DFT results

1. niobium oxide (Nb2O5) [C2/m, No. 12]: PBE+D2 (remark: doubtful: it relaxed to a cell whose proportions differ from the given one's by over 8%) calculated lowest direct band-gap energy E_dir 2.667 eV; vs measured: Nb2O5 (orthorhombic T-phase, Pbam): band gap = 3.42 eV (powder, UV-vis spectroscopy)
2. tetragonal BaTiO3 [P4mm, No. 99], +0.5% (100) biaxial strain: GW (G0W0 from PBE) calculated lowest direct band-gap energy E_dir 3.846 eV; vs measured: unstrained BaTiO3 (tetragonal, P4mm): smallest direct gap = 3.05 eV (single crystal, 298 K, from k^2 extrapolation, optical absorption edge)
3. GeSi2 [Imma], at 4.5 GPa: GW (G0W0 from PBEsol) calculated lowest direct band-gap energy E_dir 1.352 eV
4. monoclinic Ga2O3, (001) biaxial strain, ε∥ = +2.4%, ε⊥ = 0: HSE06@PBE calculated lowest direct band-gap energy E_dir 3.552 eV; vs measured: unstrained Ga2O3 (β, C2/m): smallest direct gap = 4.9 eV (ARPES)